Simulation summary

Calculations on GaNbO6Pb2 [P4/mmm] with PBE0 yield a calculated E_gap of 2.9 eV.
Calculations on Ag2CsKS4Zr [P2] (+2.4% equibiaxial strain in (010)) with PET-OMat-S (machine-learned potential) yield an average volume per atom of 30 Å^3/atom.
With DFT-r2SCAN, we obtain for BaCaF8Sn [Cm] a highest Γ-point phonon frequency of the simulation cell of 604.1 cm-1 and a mixing enthalpy with respect to C2/m Ca2SnF8 and C2/m Ba2SnF8 of 20.47 meV/atom.
With DFT-PBEsol, we obtain for AuCaGaIn [C2/m] (at 4.5 gigapascals) an average volume per atom of 20 Å^3/atom.
In experiments on MoTe2 (P63/mmc), the thermal conductivity is 2.5 W/(m K) (single crystal, along c, 300 K, TDTR). Calculations on 3R-MoTe2 with rVV10 (remark: doubtful: two programs disagree under rVV10) yield a lattice thermal conductivity parallel to c (300 K) of 2.334 W m⁻¹ K⁻¹.
Calculations on ScIn3O6 [R3] with DFT-HSE06 yield a calculated E_gap of 3.7 eV.
Calculations on In5P3Sb2 [Imm2] with DFT-PBEsol (remark: without LO-TO splitting) yield a highest phonon wavenumber at q = 0 (without LO–TO splitting) of 322 cm-1.
With DFT-PBEsol, we obtain for Y2InTaO7 [Ama2] a B0 of 147 GPa.
With WC, we obtain for AgCd3Nb3Ta3 [Amm2] a density of states within about 0.4 eV of the Fermi energy of 0.626 states/eV per atom.
As measured, InSb (zincblende, F-43m) at ambient pressure has a thermal conductivity of 17 W/(m K) (298 K). Calculations on InSb (at 1 gigapascals) with PET-OMAD-S+D3(BJ) (machine-learned potential) yield a Tr(κL)/3 at 300 K of 12.63 W m⁻¹ K⁻¹ and a mean κ_lat of the monoisotopic crystal at T = 300 K of 12.71 W m⁻¹ K⁻¹.
Calculations on SrCaC4N4S4 [C2] with AK13 yield a mean high-frequency relative permittivity of 2.939 and a long-wavelength refractive index n∞ averaged over polarisation directions of 1.714.
With WC, we obtain for BCo [Pnma] (-0.8% equibiaxial strain in (001)) a density of states within about 0.2 eV of the Fermi energy of 0.195 states/eV per atom.
Calculations on Mo3V4Zr [P4/mmm] with DFT-r2SCAN (remark: doubtful) yield a room-temperature resistivity of 34 μΩ-cm.
With MACE-MPA-0 (machine-learned potential), we obtain for GeTaTi2 [Fm-3m] a ΔEf of -0.2 eV atom⁻¹.
With r2SCAN+rVV10, we obtain for Ba2Ag5SbSe5S [Cm] an average volume per atom of 25 Å^3/atom.
With DFT-r2SCAN, we obtain for InO4Sb [P2_1/c] a ΔEf of -1.7 eV atom⁻¹.